Calculated properties

According to revPBE, HoRh (space group Pm-3m) (remark: 4f moments left out) has a spin moment of Rh of 0.00 μB.
At the PBE0 level, scacchite (MnCl₂) (space group #166) shows an energy of formation of -1.64 eV per atom. Experiment gives it a formation enthalpy of -481 kJ/mol (trigonal, 298 K).
At the TASK level, tetragonal Zn₃As₂ (space group #137) (r2SCAN-optimized structure) shows a theoretical least direct gap of 0.63 eV. Experimentally, Zn3As2 (I41/acd) has a band gap of 1.0 eV.
At the PBE0 level, brucite Mg(OH)₂ (space group #164) shows an elastic constant C33 of 43.1 GPa, an elastic constant C44 of 22.0 GPa and an elastic constant C66 of 58.3 GPa. As measured, Mg(OH)2 (P-3m1) has a C33 of 46.3 GPa (brucite, trigonal, single crystal, 300 K, Brillouin scattering) and a C44 of 21.7 GPa (brucite, trigonal, single crystal, 300 K, Brillouin scattering).
At the optB88-vdW level, orthorhombic Fe₇C₃ (space group #62) shows an elastic constant C33 of 412 GPa, an elastic constant C44 of 107 GPa and an elastic constant C66 of 55.1 GPa.
According to r2SCANh, orthorhombic Cs₂HgCl₄ (space group #62) has a lattice constant a of 9.926 Å, a lattice constant b of 7.551 Å and a lattice constant c of 13.696 Å. As measured, it has a = 9.814, b = 7.602, c = 13.42 Å (295 K, diffraction, on the paper's own axes).
At the PET-OMATPES (a learned potential that was trained on r2SCAN), at its own relaxed structure and not DFT's level, cubic ScNi (space group #221) shows a volume of 15.7 Å³ per atom. In experiments on it, the volume is 15.94 Å³/atom (diffraction).
According to r2SCANh, sillenite Bi₁₂SiO₂₀ has a theoretical least direct gap of 3.94 eV.
At the DFT (r2SCAN) level, GdRh (space group Pm-3m) shows a longitudinal speed of sound of 3.80 km/s, a transverse speed of sound of 1.76 km/s and a Debye temperature of 216 K. In the lab, it shows a Debye temperature of 198 K (CsCl type, polycrystal, calorimetric, heat pulse calorimetry).
According to revPBE, wolframite-type MnMoO₄ (space group #13) (remark: of the electrons alone, at long wavelengths) has a refractive index of 3.11 and a birefringence of 0.666. In experiments on MnMoO4 (C2/m), the refractive index is 2.11 (mean index, strongly birefringent).
According to DFT-PBE, delta-MoN (space group P63mc) has a bulk modulus of 333 GPa. Measurements on it find a bulk modulus of 345 GPa (powder, synchrotron X-ray diffraction in a diamond anvil cell).
According to rVV10, tetragonal EuIr₂Si₂ (space group #139) has an energy of formation of -0.91 eV per atom.
According to DFT-PBEsol, B19 TiPd (space group #51) has an energy of formation of -0.57 eV per atom.
At the BEEF-vdW, with its ensemble's spread level, LuAg2 (space group I4/mmm) shows an energy of formation of -0.28 eV per atom.
According to r2SCAN+D4, hcp Gd (space group #194) has a bulk modulus of 38 GPa. In experiments on it, the bulk modulus is 38 GPa (ultrasonic wave).
At the r2SCAN+D4 level, rhombohedral B4C (space group R-3m) shows a static permittivity of 8.7. In the lab, it shows a static permittivity of 10 (rhombohedral).